Calculated properties

1. Mg₃SnTe₄ (space group #166): PBEsol frequency of the lowest Γ-point optical mode (negative values denote imaginary frequencies) 49.54 1/cm
2. fluorite-type CoSi2 (space group Fm-3m), -1% uniaxial strain along [111]: LAK volume per atom 12.7 Å3/atom; vs measured: unstrained CoSi2 (Fm-3m): volume = 12.87 Å³/atom (diffraction)
3. LuNi₂Si₂ (space group #139), +1% uniaxial strain parallel to [100]: HSE06 theoretical band gap 0.00 eV
4. O₇P₂Sr₂ (space group #12): LDA (remark: doubtful: it includes the strain energy of another functional's geometry) formation enthalpy -3.09 eV atom⁻¹